First-principles data

- ordered In0.5Ga0.5P0.5Sb0.5 (space group Pmm2, #25), +1.5% [100] uniaxial strain: HSE06 calculated min. direct gap 0.618 eV, strain energy per atom 1.611 meV atom⁻¹, uniaxial stress (+ tensile, − compressive) 1.267 GPa
- TaPtAl (space group F-43m, #216), -3.6% axial strain along [110] at fixed cross-section: LDA strain energy per atom 24.25 meV atom⁻¹, uniaxial stress (+ tensile, − compressive) -12.27 GPa
- KRhF6 (space group R-3), at 20 GPa: HSE06 lowest optical phonon frequency at Γ (imaginary shown as negative) -520.1 cm-1
- InPtAl5 (space group P4/mmm): HISS calculated band gap 0.00 eV
- NaIn3 (space group I4/mmm, #139): AM05 atomic volume 25.1 Å³/atom
- Pd4AuIn (space group C2/m, #12), pressurized to 9 GPa: r2SCAN atomic volume 15.3 Å³/atom
- HfTaW2Si2 (space group Fmm2, #42): OFR2 D(E) averaged from about 0.2 eV below to about 0.2 eV above E_F 0.715 states/eV per atom
- arsenic triselenide (space group C2/m, #12), -3% [100] uniaxial strain: HISS calculated min. direct gap 1.296 eV; vs observed: unstrained As2Se3 (phase not stated): smallest direct gap 2.2 eV (single crystal, optical absorption and photoconduction)
- magnesium cyanamide (space group R-3m, #166): sX-LDA calculated min. direct gap 5.167 eV
- Sc3Ru2Ir (space group P4/mmm, #123): PBEsol bulk elastic modulus 166 GPa
- CaPtP (space group P63/mmc): r2SCAN+SOC D(E) averaged from about 0.2 eV below to about 0.2 eV above E_F 0.462 states/eV per atom
- Cs2Rb2K3NaS4 (space group Fmm2): PET-OMat-S (machine-learned potential) formation energy -1.02 eV/atom
- CdHfF6 (space group Fm-3m, #225), pressurized to 16 GPa: r2SCAN a-axis lattice constant 8.042 Å, crystal density 5.172 g/cm3, average nearest-neighbor distance ⟨d_NN⟩ 1.958 Å, average nearest-neighbor distance at the 6-coordinate Hf site 1.941 Å
- Ti4S5Te3 (space group P3m1), on the lattice of Sn4S5Te3: r2SCAN+D3(BJ) D(E) averaged from about 0.4 eV below to about 0.4 eV above E_F 0.589 states/eV per atom
- NbRh2Al3 (space group P4/mmm, #123), ε_biax = -2% in the (001) plane: PET-OMat-S (machine-learned potential) atomic volume 14.4 Å³/atom
- ordered Hf0.5Zr1.5NbN3 (space group P-6m2, #187): PBEsol atomic volume 11.2 Å³/atom
- RbNaH2 (space group Amm2): PBEsol atomic volume 20.0 Å³/atom
- Ba2IrCu (space group R3m, #160), pressurized to 0.5 GPa: PBEsol lowest optical phonon frequency at Γ (imaginary shown as negative) 59.21 cm-1
- RuAl2 (space group Fddd, #70): HISS calculated band gap 0.75 eV; vs observed: band gap 0.3 eV (polycrystal, 95% dense, Arrhenius fit of resistivity above 500 K)
- YInF4 (space group C2/c): PBEsol (remark: without LO-TO splitting) highest Γ-point phonon frequency 527 cm-1
- InGaZnO4 (space group R3m), +1% biaxial strain in the (10-10) plane: PBEsol atomic volume 11.8 Å³/atom
- TaPd2 (space group C2/m, #12): PBEsol D(E) averaged from about 0.4 eV below to about 0.4 eV above E_F 0.588 states/eV per atom
- K3TaSeTe3 (space group R3m, #160): HSE06 calculated min. direct gap 2.016 eV
- In3AsSb2 (space group Imm2, #44): PBEsol atomic volume 32.4 Å³/atom
- AlB2-type tungsten diboride: OFR2 D(E) averaged from about 0.2 eV below to about 0.2 eV above E_F 0.463 states/eV per atom, mean Fermi velocity ⟨v_F⟩ 7.176 10⁵ m/s
- Co2SnGe2 (space group P-3m1): SevenNet-l3i5 (machine-learned potential) (remark: without LO-TO splitting) highest Γ-point phonon frequency 261 cm-1
- ordered SnS1.75Se0.25 (space group R3m, #160), pressurized to 3 GPa: MGGAC calculated min. direct gap 1.764 eV
- Ba3La3YO9 (space group R3): HSE06 (remark: doubtful: it includes the strain energy of another functional's geometry) mixing energy relative to Ba3Y4O9 and Ba3La4O9 in the R3 structure 17.55 meV atom⁻¹
- SrZrP2O8 (space group P-3m1, #164): LDA stiffness matrix element C13 39.80 GPa, stiffness matrix element C33 115.1 GPa, stiffness matrix element C44 52.44 GPa, Poisson's ratio from the Hill-averaged bulk and shear moduli 0.274, v_L (polycrystal) 6.249 km/s, transverse sound velocity v_t of the polycrystalline aggregate 3.487 km/s
- ZnThN2 (space group Pmmn): PBEsol bulk elastic modulus 109 GPa
- rutile germanium dioxide, +2% [110] uniaxial strain: r2SCAN atomic volume 9.5 Å³/atom; vs observed: unstrained GeO2 (P42/mnm): volume 9.23 Å³/atom (diffraction)
- aluminum arsenate (space group Cmmm, #65): BLYP average ε_∞ 3.856, orientationally averaged refractive index in the long-wavelength limit 1.964; vs observed: AlAsO4 (trigonal, P3121): refractive index 1.596 (at 589.6 nm)